rVV10 run on half-Heusler NbFeSb finished: bulk modulus = 159 GPa
revPBE+D3 run on hexagonal La2O3 in P-3m1 finished: bulk modulus = 117 GPa; vs lab value: bulk modulus 113 GPa (A-type hexagonal)
B3LYP run on ThO2 in Fm-3m finished: bulk modulus = 191 GPa; vs lab value: bulk modulus 193 GPa (single crystal, 298 K, from ultrasonic single-crystal constants)
r2SCAN+U, Reuss's bound at 300 K run on alpha-Fe2O3 in R-3c finished: bulk modulus = 207 GPa; vs lab value: bulk modulus 202.7 GPa (hematite, polycrystal, 298 K, isothermal, ultrasonic interferometry)
HSE run on EuIrGe3 in No. 107 finished: bulk modulus = 98 GPa; vs lab value: bulk modulus 100 GPa (powder, 295 K, synchrotron XRD to 38 GPa in neon)
revTPSS run on cubic Laves phase YAl2 finished: bulk modulus = 85 GPa; vs lab value: bulk modulus 80 GPa
r2SCAN+rVV10 run on Cr2AlC MAX phase in P63/mmc finished: bulk modulus = 170 GPa; vs lab value: bulk modulus 138 GPa (sound velocities)
LAK run on antifluorite Li2O finished: bulk modulus = 89 GPa; vs lab value: bulk modulus 75 GPa (antifluorite (alpha), powder XRD under pressure)
vdW-DF-cx run on CsMnBr3 in P63/mmc finished: bulk modulus = 16 GPa
RPBE run on GdPdBi in No. 216 finished: bulk modulus = 67 GPa
GGA-PBEsol run on CaFeSi2O6 in C2/c finished: bulk modulus = 118 GPa; vs lab value: bulk modulus 120 GPa (hedenbergite)
HSE run on layered LiCoO2 in No. 166 finished: bulk modulus = 167 GPa; vs lab value: bulk modulus 149 GPa (powder, high-pressure X-ray diffraction)
r2SCAN+D4 run on Li2B4O7 in No. 110 finished: bulk modulus = 43 GPa
PET-OMAD, Reuss's bound at 300 K, on a structure that the potential relaxed and DFT didn't run on InNbO4 in No. 13 finished: bulk modulus = 164 GPa; vs lab value: bulk modulus 179 GPa (wolframite)
vdW-DF-cx run on inverse spinel MgIn2S4 in No. 74 finished: bulk modulus = 71 GPa
revTPSS, Reuss's bound, as under hydrostatic pressure run on orthorhombic Al2W3O12 finished: bulk modulus = 55 GPa